Computed values

SnGeS2 in P21/m, sheet, 2 layers by rev-vdW-DF2 => calculated smallest direct gap 1.141 eV
ZnHgTe2 in R3m by HSE06 hybrid DFT => calculated smallest direct gap 0.676 eV
MgZnO2 in R-3m, (11-20) surface, 6.1 Å film by DFT-LDA => calculated smallest direct gap 0.879 eV; vs measured: MgZnO2 (alloy, P63mc): band gap = 4.5 eV (film)
2H-molybdenum(IV) telluride, two-dimensional (2D) nanosheet, 1L nanosheet by HSE06@PBE => calculated smallest direct gap 1.640 eV; vs measured: MoTe2 (P63/mmc): smallest direct gap = 1.06 eV (roughly, as the A exciton's energy, at an unstated temperature, by spectroscopic ellipsometry, on exfoliated multilayer flakes)
tetragonal InGaAl2N4 in No. 82, (100) surface, d_slab = 11.3 Å by DFT-LDA => calculated smallest direct gap 0.534 eV
tetragonal Hf2N2O in No. 139, (101) surface, d_slab = 11.2 Å by WC => calculated smallest direct gap 2.606 eV
A-type yttrium(III) oxide by WC => calculated smallest direct gap 4.290 eV; vs measured: Y2O3 (Ia-3): band gap = 5.5 eV
trigonal InGaAlAs3 in No. 156, (11-20) surface, d_slab = 8.2 Å by HSE06 hybrid DFT => calculated smallest direct gap 1.992 eV
monoclinic SnGeSe4 in No. 12, two-dimensional (2D) nanosheet, 2-layer-thick film by rVV10 (remark: doubtful: the gap is so narrow that the bands may be crossed or inverted) => calculated smallest direct gap 0.202 eV
monoclinic hafnium zirconate (HfZrO4) in No. 11, (010) surface, d_slab = 3.6 Å by DFT-LDA => calculated smallest direct gap 3.561 eV
rhombohedral InGaS2 in No. 160, two-dimensional (2D) nanosheet, 1L nanosheet by r²SCAN+D3(BJ) => calculated smallest direct gap 2.542 eV
Mo2S3Se in Pm, sheet, 2 layers by PBE+D3(BJ) => calculated smallest direct gap 1.433 eV
monoclinic Sn2SSe in No. 11, two-dimensional (2D) nanosheet, 1L nanosheet by PBE+rVV10L => calculated smallest direct gap 1.021 eV
SnGeSb4Te8 in P2/m by HSE06@PBE (remark: doubtful: the step to a band edge, which was taken from another method's bands, may not hold here) => calculated smallest direct gap 0.448 eV
cubic TiRuTe in No. 216 by DFT (PBEsol) => calculated smallest direct gap 1.350 eV
hexagonal MoSeTe in No. 186, two-dimensional (2D) nanosheet, 1L nanosheet by HSE06@PBE => calculated smallest direct gap 1.898 eV
AlGaO3 in R3c by DFT (PBEsol) => calculated smallest direct gap 3.981 eV; vs measured: AlGaO3 (alloy, R-3c): band gap = 6.45 eV (film, XPS energy-loss onset)
WMoTe4 in Cm, sheet, 2 layers by HSE06 hybrid DFT => calculated smallest direct gap 1.520 eV
orthorhombic WMoS4 in No. 59, two-dimensional (2D) nanosheet, 2-layer-thick film by r²SCAN+D3(BJ) => calculated smallest direct gap 1.800 eV; vs measured: bulk WMoS4 (alloy, P63/mmc): smallest direct gap = 1.92 eV (80 K, reflectance)
corundum-type indium sesquioxide in No. 167, (0001) surface, d_slab = 9.7 Å by HSE06@PBE => calculated smallest direct gap 2.811 eV; vs measured: bulk In2O3 (Ia-3): optical gap = 3.7 eV (roughly, the onset of strong absorption, above a weak onset, at an unstated temperature)
Na2Se, (110) film, about 10 Å thick, with Li for the outermost Na by HSE06@PBE => calculated smallest direct gap 3.212 eV
ZnSiO3 in C2/m, (100) surface, 17.6 Å film by HSE06@PBE => calculated smallest direct gap 3.328 eV
orthorhombic TlTaS3 in No. 62, (010) surface, d_slab = 6.9 Å by r2SCAN meta-GGA => calculated smallest direct gap 2.299 eV; vs measured: bulk TlTaS3 (Pnma): optical gap = 0.78 eV (at an unstated temperature)
orthorhombic germanium(IV) selenide (GeSe2) in No. 43 by DFT (PBE) => calculated smallest direct gap 1.553 eV; vs measured: GeSe2 (P21/c): band gap = 2.5 eV (crystalline)
rock-salt magnesium sulphide in No. 225 by DFT (PBEsol) => calculated smallest direct gap 3.706 eV
In5GaTe2Se4 in Cm, sheet, 2 layers by HSE06@PBE => calculated smallest direct gap 1.435 eV
BCT-zinc(II) oxide by HSE06@PBE => calculated smallest direct gap 2.600 eV; vs measured: ZnO (P63mc): band gap = 3.4 eV
cristobalite-type aluminum orthophosphate in No. 82, (100) surface, d_slab = 10.2 Å by PBE0@PBE => calculated smallest direct gap 6.417 eV
orthorhombic Cu2ClI in No. 26, (010) surface, d_slab = 21.0 Å by DFT (PBE) => calculated smallest direct gap 0.809 eV
AuScSSe in P3m1, sheet, 1 layer by DFT-LDA => calculated smallest direct gap 0.189 eV
diamond cubic Si in Fd-3m, (001) surface, 6.8 Å film, hydrogen-capped by HSE06 hybrid DFT => calculated smallest direct gap 2.410 eV; vs measured: bulk Si (Fd-3m): smallest direct gap = 3.5 eV (single crystal, approximate)
Mg6SiSn2 in Immm by HSE06 hybrid DFT (remark: doubtful: the step to a band edge, which was taken from another method's bands, may not hold here) => calculated smallest direct gap 0.533 eV